At the DFT-PBEsol level, the manganese carbide Mn4C5 [I4/m] shows a net magnetic moment μ of 0.25 μ_B/atom. At the PET-MAD-S 1.6 (machine-learned potential) level, In5Al3Sb8 [R3m] shows an elastic constant C44 of 20.07 GPa, a Voigt-Reuss-Hill Poisson ratio ν_VRH of 0.286, a Vickers hardness (empirical model) of 3.446 GPa, an aggregate compressional wave velocity VP of 3.849 km s⁻¹, a polycrystalline transverse sound velocity of 2.106 km s⁻¹ and a Debye temperature from elastic constants of 218.3 K. At the DFT-r2SCAN level, intermetallic Au3Cu [P63/mmc] shows an a of 5.618 Å, a lattice constant c of 4.725 Å, a density ρ of 16.82 g/cm3 and an average distance from each atom to its closest neighbor of 2.777 Å. At the DFT-PBEsol level, Lu2O2S [P63/mmc] shows a compression modulus of 136 GPa. At the DFT-HSE06 level, Sn3Si2Ge [Cm] shows a mixing enthalpy with respect to Imm2 SnGe and Imm2 SnSi of 11.83 meV atom⁻¹. According to vdW-DF3-opt2, the lanthanum scandium sulfide La3ScS6 [P3m1] has a directional harmonic mean hole mass ⟨1/mh*⟩⁻¹ of 0.574 mₑ. At the HSE12 level, intermetallic BaAlAu2Ga [I-4m2] (on the lattice of BaMgAu2Ga) shows a calculated energy gap of 0.00 eV. At the DFT-PBEsol level, the lead oxide PbO2 [C2/m] (+1% uniaxial strain along [010]) shows a lowest optical phonon frequency at Γ (imaginary shown as negative) of 73.07 cm⁻¹. At the TASK level, YZnAsO [P4/nmm] (on the lattice of YZnPO) shows a calculated energy gap of 2.11 eV. Experimentally, unstrained YZnAsO (P4/nmm) has a band gap of 1.9 eV (optical). At the PET-MAD-S 1.6 (machine-learned potential) level, Cd4Zn3S5Te2 [R3m] (at 4.5 GPa) (remark: without LO-TO splitting) shows a highest Γ-point phonon frequency of 345 cm⁻¹. According to r2SCAN+D3(BJ)-ATM, AsP7S12 [P1] has an atomic volume of 23.0 Å³/atom. At the AM05+U level, anti-ThCr2Si2-type Er2BiO2 shows a net magnetic moment μ of 1.11 μ_B/atom. According to LDA+U, MnMgC2O6 [R-3] has a max. atomic spin moment ms of 4.619 Bohr magnetons. According to DFT-r2SCAN, the barium scandium tantalum oxide Ba2ScTaO6 [I4/mmm] (on the lattice of Ba2YTaO6) has a lowest optical phonon frequency at Γ (imaginary shown as negative) of 76.09 cm⁻¹. According to MACE-MPA-0 (machine-learned potential), intermetallic Ti2CuAl3 [R-3m] has a G_Hill of 75.77 GPa, a Hill Young's modulus EH of 188.7 GPa, an elastic constant C11 of 221.2 GPa, an elastic constant C12 of 60.39 GPa, an elastic constant C13 of 79.32 GPa and an elastic constant C33 of 233.3 GPa. According to DFT-PBEsol, tetragonal PbTiO3 (-3.6% uniaxial strain along [100]) has an energy relative to the unstrained structure of 5.355 meV atom⁻¹ and a uniaxial tensile stress (negative in compression) of -3.678 GPa. At the DFT-HSE06 level, KRbAl2S4 [Pm] shows a formation enthalpy of -1.42 eV atom⁻¹. At the DFT-PBEsol level, CaPtAl [P4/nmm] shows a compression modulus of 74 GPa. At the SCAN0 level, the magnesium bismuth oxide MgBi4O8 [P-1] shows a calculated minimum direct band gap of 2.725 eV. According to DFT-r2SCAN, the copper zinc aluminum sulfide CuZn2AlS4 [I-4] has a lowest optical phonon frequency at Γ (imaginary shown as negative) of 91.14 cm⁻¹. At the r2SCAN0 level, Cd5ZnSe2Te4 [P3m1] shows an atomic volume of 31.5 Å³/atom. At the DFT-HSE06 level, the lithium copper vanadium selenide LiCu2VSe4 [P-42m] shows an a of 5.627 Å, a lattice constant c of 6.243 Å, a density ρ of 4.207 g/cm3, an average distance from each atom to its closest neighbor of 2.363 Å and a mean separation ⟨d⟩ between selenium and its 4 closest neighbors of 2.423 Å. According to DFT-r2SCAN, intermetallic YLa2Ga3 [P4/mmm] has a density ρ of 6.274 g/cm3, an average distance from each atom to its closest neighbor of 3.166 Å, an a of 3.703 Å, a lattice constant c of 11.12 Å and a mean distance d_avg of the 8 nearest atoms from the Y site of 3.080 Å. According to GFN1-xTB (tight binding), SnSi2Ge3 [Cm] (-1% biaxial strain in the (001) plane) has an energy relative to the unstrained structure of 1.863 meV atom⁻¹ and an average in-plane stress (tensile positive) of -1.209 GPa. At the DFT-r2SCAN level, the magnesium lead tin sulfide MgPb2SnS4 [P2/m] (+2.4% uniaxial strain along [100], other dimensions held) shows an energy relative to the unstrained structure of 3.837 meV atom⁻¹ and a uniaxial tensile stress (negative in compression) of 2.159 GPa. At the HSE06+D3(BJ) level, YAuSTe [R-3m] shows a calculated minimum direct band gap of 0.560 eV. At the DFT-r2SCAN level, intermetallic Y2ScRh3 [P4/mmm] shows a density ρ of 7.835 g/cm3, an average distance from each atom to its closest neighbor of 2.871 Å, an a of 3.311 Å, a lattice constant c of 10.28 Å and an average distance from the Rh site to its first coordination shell of 3.042 Å. According to DD-r2SCANH, the scandium indium selenide ScInSe3 [P21/m] has a calculated minimum direct band gap of 2.437 eV. At the DFT-PBEsol level, antiperovskite Mn4N (+1% uniaxial strain along [001]) (remark: doubtful) shows a calculated energy gap of 0.00 eV. At the r2SCAN+SOC level, the francium potassium bromide FrK3Br4 [Cmmm] shows a formation enthalpy of -2.04 eV atom⁻¹. According to OFR2, ZrPd2Au [I4/mmm] has a formation enthalpy of -0.74 eV atom⁻¹. At the DFT-r2SCAN level, MgFe2SiP [I4mm] shows a density ρ of 4.923 g/cm3, an average distance from each atom to its closest neighbor of 2.331 Å, an a of 3.808 Å, a lattice constant c of 9.075 Å and a mean distance d_avg of the 18 nearest atoms from the Mg site of 2.995 Å.